DFT results

According to SCAN, a sheet of Sb4S3Se3 has an ionization energy of 5.8 eV.

At the GGA-PBEsol level, a 2D sheet of InTe shows an ionization energy of 5.5 eV.

According to GGA-PBE, B2 ScCd (Pm-3m) (at 1 GPa) has a bulk modulus of 72 GPa.

At the r²SCAN level, FePdNi2 (R3m) (-3% uniaxial strain along [0001]) shows a volume per atom of 12 Å³/atom.

At the r2SCAN+rVV10 level, trigonal PbSi3C3Sn (P3m1) (-1.6% isotropic strain within the (0001) plane) (remark: doubtful: the k-mesh, or the interpolation on it, may be too coarse) shows a density of states N(E) averaged over approximately E_F ± 0.2 eV of 0.164 states/eV per atom.

According to PET-MAD-S 1.6 (machine-learned potential), GaAlWO6 (P-421m) has a volume per atom of 10 Å³/atom.

At the GGA-PBEsol level, rhombohedral Na2Sb4O11 (R-3c) (+2% isotropic strain within the (10-10) plane) shows a volume per atom of 12 Å³/atom.

At the MS2 level, C40 TaGe2 (+2.25% isotropic strain within the (0001) plane) shows a density of states N(E) averaged over approximately E_F ± 0.2 eV of 0.367 states/eV per atom.

At the CHGNet 0.3.0 (machine-learned potential) level, hcp Hf (P63/mmc) shows a lowest zone-center optical phonon frequency (negative if imaginary) of 35.05 cm^-1.

According to RPBE, tetragonal BaSrNb2O6 (P4/mmm) (remark: doubtful: it includes the strain energy of another functional's geometry) has a formation energy from the elements of -2.6 eV per atom.

At the GGA-PBE level, ReAg (Cmmm) shows a volume per atom of 16 Å³/atom.

At the MACE-MPA-0 (machine-learned potential) level, delafossite LaCuO2 ((0001) in-plane biaxial strain of +1.5%, no out-of-plane cell relaxation) shows an E_strain of 5.554 meV atom⁻¹ and an average in-plane normal stress (+ tensile, − compressive) of 3.144 GPa.

At the PBE+D4 level, orthorhombic tridymite (SiO2) (C2221) (+1.5% axial strain in the [010] direction) (remark: doubtful) shows a harmonic mean of the directional hole effective masses of 2.526 m_e.

At the PET-OMat-S (machine-learned potential) level, InGaNAs (P3m1) shows a lowest zone-center optical phonon frequency (negative if imaginary) of 33.77 cm^-1.

According to PET-MAD-S 1.6 (machine-learned potential), orthorhombic BiVO4 (Cmmm) (remark: without LO-TO splitting) has a maximum zone-center phonon frequency (no LO-TO splitting) of 656 cm^-1. In experiments on BiVO4 (monoclinic scheelite (clinobisvanite), C2/c), the highest zone-centre phonon is 826 cm⁻¹ (powder, Raman spectroscopy).

According to r2SCAN+D3(BJ), orthorhombic NaO (Immm) ((010) in-plane biaxial strain of -3.6%, no out-of-plane cell relaxation) has a harmonic mean of the directional hole effective masses of 2.583 m_e, an E_strain of 15.04 meV atom⁻¹ and an average in-plane normal stress (+ tensile, − compressive) of -5.560 GPa.